Computed values

LaCoN₃ (P2₁/m) by r²SCAN -> magnetic moment per atom 0.00 μ_B/atom
(001)-oriented Pd₁₃Se₂ surface (P1̄) by r²SCAN -> H adsorption energy (r2SCAN) -0.58 eV, S adsorption energy (r2SCAN) -1.60 eV, difference in adsorption energies (H minus S) at the r²SCAN level 1.02 eV
K₄P₂O₇ (P6₃/mmc) by HSE06 -> calculated minimum vertical gap between the valence and conduction bands 5.37 eV, crystallographic density Dx 2.39 g/cc, energy relative to competing phases 22 meV per atom [measured: K4P2O7 (phase not stated): density = 2.33 g/cm³]
Zr₂Cd₃In₃ (Pmmm) by r²SCAN -> E_form -0.32 eV atom⁻¹
(211)-oriented Zn₂Ni₃SbO₈ surface (P4₃32) by r²SCAN -> surface formation energy 1.38 J/m^2
(010)-oriented Cu₂MoBr₆ surface (C2/m) by r2SCAN+rVV10 -> surface formation energy 0.30 J/m^2
BeSiO₃ (P2₁) by r2SCAN+rVV10 -> volume per atom 10.4 Å³ per atom
La₂₄Al₇VO₄₈ (Cm) by HSE06 -> calculated VBM–CBM gap 3.06 eV
Ca₃UO₆ (R3̄) by an optimally tuned hybrid with spin-orbit coupling -> calculated VBM–CBM gap 4.76 eV
Ca₃La₃Ge₄ (Amm2) by r²SCAN -> E_form -0.84 eV atom⁻¹
Zn₅Al₂S₈ (I4̄m2) by r²SCAN -> bulk elastic modulus 66 GPa
ZrTe₂ (P3̄m1) by vdW-DF3-opt2 -> E_form -0.89 eV atom⁻¹ [measured: formation enthalpy = -294.1 kJ/mol, or -1.016 eV/atom (powder, 298.15 K, fluorine combustion calorimetry)]
columbite CdNb₂O₆ by r2SCAN+rVV10 -> magnetic moment per atom 0.00 μ_B/atom
Sr₈Hg₇CdS₁₆ (P1̄) by HSEsol -> magnetic moment per atom 0.00 μ_B/atom
RbSnIO6 (P6322) by HSE06 -> calculated minimum vertical gap between the valence and conduction bands 4.40 eV, calculated band gap with SOC 4.25 eV
(113)-oriented CeZnGeO surface (P4/nmm) by r²SCAN -> WF 3.43 eV
Hf4GaC2 (P63/mmc) by r²SCAN -> E_surf for the lowest-energy termination of the most easily formed face 1.91 J/m^2, electron work function for the energetically most favorable surface orientation and termination 4.69 eV
CuNbS₂ (P6₃mc) by r²SCAN -> bulk elastic modulus 129 GPa
Ba₃Al₃N₅ (P1̄) by G0W0@r2SCAN (with r2SCAN's spin-orbit coupling added) -> calculated lowest direct G₀W₀ quasiparticle gap including SOC 3.12 eV, calculated minimum direct gap minus fundamental gap from G0W0 with spin-orbit coupling 0.08 eV
PtN2 (Pa-3), Mn on Pt's site by r2SCAN, against HSE06's band edges -> acceptor ionization energy 1.54 eV, energy separation between the deepest defect level and the nearest band edge 0.91 eV
(111̄)-oriented Sr₂NbMoO₆ surface (C2/m) by r2SCAN+rVV10 -> surface formation energy 1.54 J/m^2
ZnAlSbS (R3m) by r²SCAN -> crystallographic density Dx 4.14 g/cc, energy relative to competing phases 77 meV per atom, E_coh 3.19 eV atom⁻¹
ZrSnO₄ (P2/c) by DD-r2SCANH with spin-orbit coupling -> Eg^dir − Eg (DD-r2SCANH) 0.17 eV
LaGeS₃ (P2₁/c) by HSE06 with spin-orbit coupling -> calculated VBM–CBM gap 2.86 eV